First-principles data

At the r2SCAN level, CaMg2ZnBi2N6 (P1) (remark: doubtful) shows a mh* (harmonic average over directions) of 0.409 mₑ. At the PET-MAD-S 1.6+D3(BJ) (machine-learned potential) level, Ba5V4O15 (P-3m1) shows an atomic volume of 13.0 A^3/atom. According to HSEsol, AlRuAs (P4/nmm, No. 129) has an atomic volume of 15.4 A^3/atom. According to r2SCAN, Ba2CuO4 (I4/mmm, No. 139) has a theoretical density of 6.436 g/cc, an average nearest-neighbor distance of 2.161 Å, a lattice parameter a of 4.007 Å, a c lattice constant of 12.93 Å and an average distance from the Cu site to its 6 nearest neighbors of 1.968 Å. Experimentally, Ba2CuO4 (I4/mmm) has a = 3.85, c = 14.6 Å (film). At the PBEsol level, BaPt2Au4 (I4/mmm, No. 139) shows a computed band gap of 0.00 eV. According to PBEsol, ZrNb2Mn (Immm) has a mean density of states in a window of roughly ±0.2 eV centred on EF of 0.801 states/eV per atom, a ⟨vF⟩ of 4.110 10⁵ m/s, a G_VRH of 51.45 GPa, a Young's modulus E in the Hill approximation of 140.4 GPa, a Poisson's ratio νH in the Hill approximation of 0.365 and a polycrystalline P-wave velocity of 5.397 km/s. At the PBEsol level, Ba2Cd2Au4ZnCu (C222, No. 21) shows an atomic volume of 23.2 A^3/atom. At the PBEsol level, ScGaO3 (Pcca, No. 54) shows a polycrystalline transverse sound velocity of 3.572 km/s and an elastic Debye temperature θD of 525.4 K. According to SevenNet-0 (machine-learned potential), GaB2N2P (I-4m2) (remark: doubtful: it relaxed to a cell whose proportions differ from the given one's by over 8%) has a formation energy of -0.29 eV atom⁻¹. According to vdW-DF-cx, Sn4CdS3Se2 (I4mm, No. 107) has an atomic volume of 24.8 A^3/atom. At the r2SCAN level, Rb2K3NaO2Te (Pmm2, No. 25) shows a softest optical mode frequency at q = 0 (negative if unstable) of 53.64 1/cm. At the r2SCAN level, MgNb2Ru3 (P4/mmm, No. 123) shows a softest optical mode frequency at q = 0 (negative if unstable) of 96.16 1/cm. At the HSE06 level, MoC (Cmcm) (at 8 GPa) shows an atomic volume of 10.5 A^3/atom. According to HSE06, Rb3NaH4Po4 (Imm2, No. 44) (remark: doubtful) has a computed smallest direct gap of 0.697 eV. According to PBEsol+D3(BJ), Cs2P2SO5 (Imm2, No. 44) has a computed band gap of 4.10 eV. At the LAK level, PbGe9 (R3m, No. 160) shows a mean density of states in a window of roughly ±0.2 eV centred on EF of 0.058 states/eV per atom. At the LDA level, In2AlNSb2 (P3m1) (at 6 GPa) shows an atomic volume of 22.9 A^3/atom. According to MACE-MPA-0 (machine-learned potential), Al4NPBi2 (Pm) (remark: doubtful: it relaxed to a cell whose proportions differ from the given one's by over 8%) has a compression modulus of 58 GPa. At the PBEsol level, InSn (P4/mmm, No. 123) (+2% uniaxial strain along [100], other dimensions held) shows a mean density of states in a window of roughly ±0.2 eV centred on EF of 0.515 states/eV per atom, a ⟨vF⟩ of 11.33 10⁵ m/s and a uniaxial stress (tension positive) of 1.684 GPa. According to LDA, Al2SnSe (I-42d, No. 122) has a me* of 0.08 mₑ. At the PET-OMat-S (machine-learned potential) level, Hg2PbGeP4 (I-4) shows a second-order elastic constant C44 of 36.26 GPa, a Poisson's ratio νH in the Hill approximation of 0.296, a polycrystalline P-wave velocity of 3.724 km/s, a polycrystalline transverse sound velocity of 2.003 km/s and an elastic Debye temperature θD of 226.1 K. At the r2SCAN+D3(BJ) level, cupric sulfide (CuS) (Pmmn, No. 59) (remark: without LO-TO splitting) shows a highest Γ-point phonon frequency of 302 1/cm. When CuS (P63/mmc) is measured, the highest zone-centre phonon is 475 cm⁻¹ (film, Raman spectroscopy). According to PET-OMAD-S (machine-learned potential), InGa6As5Sb2 (Imm2, No. 44) (+2% biaxial strain in the (001) plane, other dimensions held) has an E_strained − E_unstrained of 7.521 meV/atom and a half-trace of the in-plane stress tensor (compression negative) of 2.289 GPa. According to PBEsol, AgGaCl3Br (P1) (-1% uniaxial strain along [100]) has an atomic volume of 29.4 A^3/atom. According to r2SCAN, ScInPbCl6 (P312, No. 149) (on the lattice of ScInPbBr6) (remark: without LO-TO splitting) has a highest Γ-point phonon frequency of 250 1/cm. At the r2SCAN+rVV10 level, Mg2HgZn5Te8 (P3m1, No. 156) shows a me* of 0.11 mₑ. According to BEEF-vdW, CaAgCuSi2 (F222) has a mean density of states in a window of roughly ±0.4 eV centred on EF of 0.313 states/eV per atom. At the LDA level, MgHfF6 (Fm-3m) shows a compression modulus of 91 GPa. According to PET-OMat-S (machine-learned potential), Pt5Sn (C2/m, No. 12) (remark: doubtful: it relaxed to a cell whose proportions differ from the given one's by over 8%) has a G_VRH of 33.66 GPa, a Young's modulus E in the Hill approximation of 95.37 GPa, a Poisson's ratio νH in the Hill approximation of 0.417, a polycrystalline P-wave velocity of 3.581 km/s, a polycrystalline transverse sound velocity of 1.352 km/s and an elastic Debye temperature θD of 179.6 K. According to PBEsol+DMFT, FePtSi2 (P4/mmm, No. 123) has a largest local d moment surviving at long times in the paramagnet of 1.112 Bohr magnetons and an instantaneous d-shell moment (maximum over sites) of 1.889 Bohr magnetons. According to r2SCAN, sodium hydrogen fluoride (NaHF2) (R-3m, No. 166) has an average high-frequency dielectric constant of 1.693, a static refractive index n(0) averaged over directions of 1.301 and a birefringence (ne − no) of 0.072. Experimentally, it has a refractive index of 1.26 (at 589 nm, middle principal value). At the HSE06 level, Cu (R-3m) shows a mean density of states in a window of roughly ±0.2 eV centred on EF of 0.239 states/eV per atom and a ⟨vF⟩ of 13.40 10⁵ m/s.